First-principles data

Crystal	Space group	System	Functional	Remark	Result	measured
ZrTi2H4	Fd-3m	substitutional Hf impurity at the Ti site, 1 out of 16	DFT-r2SCAN	-	lattice parameter a 8.154 Å; average of the 6 shortest interatomic distances from the doping site 2.007 Å; relative change in mean atomic volume 1.062 %	-
Sc4RuZnGa2	R-3m	substitutional Ir impurity at the Ru site, 1 out of 4	DFT-r2SCAN	-	lattice parameter a 4.664 Å; c-axis lattice parameter 22.80 Å; average of the 8 shortest interatomic distances from the doping site 2.821 Å; relative change in mean atomic volume 0.141 %	-
TaAl	I41/amd	-	DFT-r2SCAN	-	lattice parameter a 3.929 Å; c-axis lattice parameter 8.627 Å	-
PuNiC2	Amm2	substitutional S impurity at the C site, S doping level: 25%	DFT-PBEsol	-	lattice parameter a 3.520 Å; lattice parameter b 4.661 Å; c-axis lattice parameter 6.488 Å; avg. dopant–NN distance 1.756 Å; relative change in mean atomic volume 10.41 %	-
Tl2GeF6	Fm-3m	-	DFT-r2SCAN	-	lattice parameter a 8.498 Å	-
α-V2O5	Pmmn	-	DFT-r2SCAN	-	lattice parameter a 3.541 Å; lattice parameter b 11.52 Å; c-axis lattice parameter 4.371 Å	a = 3.562 Å (12 K, X-ray powder diffraction, on the paper's own axes)
MgCd4Zn3S8	Pm	-	DFT-r2SCAN	-	lattice parameter a 5.644 Å; lattice parameter b 3.986 Å; c-axis lattice parameter 16.16 Å	-
hexagonal Fe3Ge	-	substitutional Co impurity at the Fe site, 1 out of 18	DFT-PBEsol	-	lattice parameter a 5.046 Å; c-axis lattice parameter 4.141 Å; average of the 12 shortest interatomic distances from the doping site 2.523 Å; relative change in mean atomic volume -0.256 %	-
La2Rh3PdGa4	C222	Ge substituting for Ga (site 1 of 3), 1 in 12	DFT-PBEsol	doubtful: the k-mesh, or the interpolation on it, may be too coarse	lattice parameter a 6.005 Å; lattice parameter b 6.042 Å	-
Mg6Pt5Au	P2/m	-	DFT-r2SCAN	-	lattice parameter a 4.644 Å; lattice parameter b 5.942 Å; c-axis lattice parameter 6.921 Å	-
Sr2MnCu3As4	P-4m2	substitutional Au impurity at the Cu site (5-fold site), Au doping level: 6.67%	DFT-r2SCAN	not the ground state	lattice parameter a 4.369 Å; c-axis lattice parameter 10.23 Å; average of the 5 shortest interatomic distances from the doping site 2.658 Å; relative change in mean atomic volume 1.082 %	-
LiSrBO3	P21/c	substitutional Ge impurity at the B site, 1 out of 4	DFT-HSE06	-	lattice parameter a 6.714 Å; lattice parameter b 6.860 Å; c-axis lattice parameter 7.825 Å; average of the 3 shortest interatomic distances from the doping site 1.750 Å; relative change in mean atomic volume 6.267 %	-
Ca5Ge3H	I4/mcm	-	DFT-r2SCAN	-	lattice parameter a 7.722 Å; c-axis lattice parameter 14.43 Å	a = 7.722, c = 14.66 Å
PuBr3	Cmcm	substitutional La impurity at the Pu site, 1 out of 6	rVV10	-	lattice parameter a 4.141 Å; lattice parameter b 12.66 Å; c-axis lattice parameter 9.222 Å; average of the 8 shortest interatomic distances from the doping site 3.090 Å; relative change in mean atomic volume 0.687 %	-
TiS3	P21/m	substitutional Ni impurity at the S site (site 2 of 3), Ni doping level: 4.17%	r2SCAN+rVV10	-	lattice parameter a 4.944 Å; lattice parameter b 3.409 Å; c-axis lattice parameter 8.844 Å; avg. dopant–NN distance 2.165 Å; relative change in mean atomic volume -0.522 %	-
ScTeI	Pmmn	-	HSE06+D3	-	lattice parameter a 4.085 Å; lattice parameter b 5.819 Å; c-axis lattice parameter 8.763 Å; D_calc 4.774 g/cm3; mean NN distance 2.892 Å; mean spacing of neighbouring layers 8.763 Å	-
Ag5Al	-	(11-20) film, about 9 Å thick ({110} on the underlying cubic axes)	DFT-PBEsol	-	lattice parameter a 5.004 Å; lattice parameter b 13.68 Å; mean NN distance 2.731 Å; height difference Δz between the highest and lowest atoms 7.216 Å	-
AuCu3Al2	C2/c	-	DFT-r2SCAN	-	lattice parameter a 5.275 Å; lattice parameter b 5.274 Å; c-axis lattice parameter 11.87 Å	-
YMn6Ga2Sn4	P6/mmm	Cd substituting for Sn (8-fold site), 1 in 12	DFT-PBEsol	-	lattice parameter a 5.279 Å; c-axis lattice parameter 8.663 Å; average of the 8 shortest interatomic distances from the doping site 2.850 Å; relative change in mean atomic volume 0.307 %	-
SrO2	Cmcm	-	DFT-HSE06	-	lattice parameter a 5.142 Å; lattice parameter b 8.279 Å; c-axis lattice parameter 4.893 Å	-
YTa2Ge2	I4/mmm	-	DFT-r2SCAN	-	lattice parameter a 4.026 Å; c-axis lattice parameter 11.96 Å; D_calc 10.21 g/cm3; mean NN distance 2.676 Å; mean Ta–neighbor distance (8 nearest neighbors) 2.760 Å	-
Fe2PtAu	P4/mmm	-	DFT-PBEsol	-	lattice parameter a 2.710 Å; c-axis lattice parameter 7.570 Å; D_calc 15.05 g/cm3; mean NN distance 2.661 Å; closest atom–atom distance 2.645 Å	-
CoNiCu2	P3m1	Pd substituting for Co, 25% Pd	DFT-PBEsol	-	lattice parameter a 2.501 Å; c-axis lattice parameter 8.241 Å; average of the 12 shortest interatomic distances from the doping site 2.521 Å; relative change in mean atomic volume 2.860 %	-
zeta′-Au5Sn	-	substitutional Ca impurity at the Sn site, 1 out of 4	DFT-r2SCAN	-	lattice parameter a 5.162 Å; c-axis lattice parameter 14.47 Å; average of the 12 shortest interatomic distances from the doping site 3.007 Å; relative change in mean atomic volume 0.845 %	-
delta-Al3Ni2	-	-	DFT-r2SCAN	-	lattice parameter a 3.996 Å; c-axis lattice parameter 4.875 Å	a = 4.036, c = 4.901 Å (hexagonal)
CuCd6InO8	P-42m	substitutional Ga impurity at the Cd site (site 3 of 3), 1 out of 12	DFT-r2SCAN	-	lattice parameter a 5.015 Å; c-axis lattice parameter 9.719 Å; average of the 4 shortest interatomic distances from the doping site 1.868 Å; relative change in mean atomic volume -1.726 %	-
CuClI	P-1	-	DFT-PBEsol	-	lattice parameter a 4.121 Å; lattice parameter b 6.439 Å; c-axis lattice parameter 6.598 Å; D_calc 4.879 g/cm3; mean NN distance 2.349 Å; closest atom–atom distance 2.259 Å	-
keithconnite (Pd20Te7)	-	substitutional Pt impurity at the Pd site (site 3 of 4), 1 out of 20	DFT-r2SCAN	-	lattice parameter a 11.96 Å; c-axis lattice parameter 11.25 Å; average of the 10 shortest interatomic distances from the doping site 2.879 Å; relative change in mean atomic volume 0.117 %	-
CaFeNiSi2	I-4m2	substitutional Zn impurity at the Fe site, 1 out of 5	DFT-r2SCAN	-	lattice parameter a 3.926 Å; c-axis lattice parameter 9.869 Å; average of the 4 shortest interatomic distances from the doping site 2.416 Å; relative change in mean atomic volume 1.606 %	-
Y2Pt2Bi	P4/mbm	La substituting for Y, 1 in 12	DFT-r2SCAN	-	lattice parameter a 7.975 Å; c-axis lattice parameter 3.615 Å; average of the 6 shortest interatomic distances from the doping site 3.044 Å; relative change in mean atomic volume 1.002 %	-
Zr4SnC2As	P-6m2	substitutional P impurity at the As site, 1 out of 4	DFT-r2SCAN	-	lattice parameter a 3.431 Å; c-axis lattice parameter 13.53 Å; average of the 6 shortest interatomic distances from the doping site 2.704 Å; relative change in mean atomic volume -0.472 %	-
MgHg2Zn2Te5	I-4m2	substitutional Al impurity at the Mg site, 1 out of 5	DFT-r2SCAN	-	lattice parameter a 4.489 Å; c-axis lattice parameter 32.12 Å; average of the 4 shortest interatomic distances from the doping site 2.661 Å; relative change in mean atomic volume 0.293 %	-